Within PBEsol, CsGdS2 (cesium gadolinium sulfide) (R-3m) is found to have a length of lattice vector a of 4.081 angstrom, a unit-cell edge length c of 23.77 angstrom, a density ρ of 5.146 g/cm3, a mean nearest-neighbor separation of 2.938 angstrom and a mean interatomic distance between sulfur and its 3 nearest neighbouring atoms of 2.772 angstrom. In experiments on it, a = 4.117, c = 24.041 Å (293 K, diffraction).
KNaCu2Te2 (potassium sodium copper telluride) (P-3m1) was studied in PBEsol, where its length of lattice vector a equals 4.380 angstrom, its unit-cell edge length c equals 9.230 angstrom, its density ρ equals 4.812 g/cm3, its mean nearest-neighbor separation equals 2.819 angstrom and its mean interatomic distance between tellurium and its 3 nearest neighbouring atoms equals 2.530 angstrom.
Within r2SCAN, Zr6Ge2N (P-31m) is found to have a length of lattice vector a of 6.256 angstrom, a unit-cell edge length c of 5.442 angstrom, a density ρ of 6.361 g/cm3, a mean nearest-neighbor separation of 2.414 angstrom and a mean interatomic distance between zirconium and its 3 nearest neighbouring atoms of 2.542 angstrom.
Hf2RhAu3 (P4mm) was studied in r2SCAN, where its length of lattice vector a equals 3.497 angstrom, its unit-cell edge length c equals 8.682 angstrom, its density ρ equals 16.44 g/cm3, its mean nearest-neighbor separation equals 2.816 angstrom and its mean interatomic distance between hafnium and its 10 nearest neighbouring atoms equals 2.866 angstrom.
Ti2AlO (titanium aluminum oxide) (P63/mmc) was studied in r2SCAN, where its length of lattice vector a equals 2.893 angstrom, its unit-cell edge length c equals 14.13 angstrom, its density ρ equals 4.499 g/cm3, its mean nearest-neighbor separation equals 2.290 angstrom and its mean interatomic distance between aluminum and its 12 nearest neighbouring atoms equals 2.831 angstrom.
Within rev-vdW-DF2, 2H-chromium disulfide (P63/mmc) is found to have a length of lattice vector a of 3.030 angstrom, a unit-cell edge length c of 12.20 angstrom, a density ρ of 3.975 g/cm3, a mean nearest-neighbor separation of 2.284 angstrom and a mean interatomic distance between chromium and its 6 nearest neighbouring atoms of 2.284 angstrom.
linzhiite (iron disilicide) was studied in r2SCAN, where its length of lattice vector a equals 2.680 angstrom, its unit-cell edge length c equals 5.106 angstrom, its density ρ equals 5.070 g/cm3, its mean nearest-neighbor separation equals 2.339 angstrom and its mean interatomic distance between iron and its 8 nearest neighbouring atoms equals 2.348 angstrom. Measurements on FeSi2 (P4/mmm) find a = 2.695 Å (α) and a density of 4.99 g/cm³ (ferdisilicite (tetragonal)).
Within r2SCAN, Co2Al2Ge (cobalt aluminum germanide) (P-3m1) is found to have a length of lattice vector a of 3.942 angstrom, a unit-cell edge length c of 4.903 angstrom, a density ρ of 6.152 g/cm3, a mean nearest-neighbor separation of 2.407 angstrom and a mean interatomic distance between germanium and its 6 nearest neighbouring atoms of 2.380 angstrom.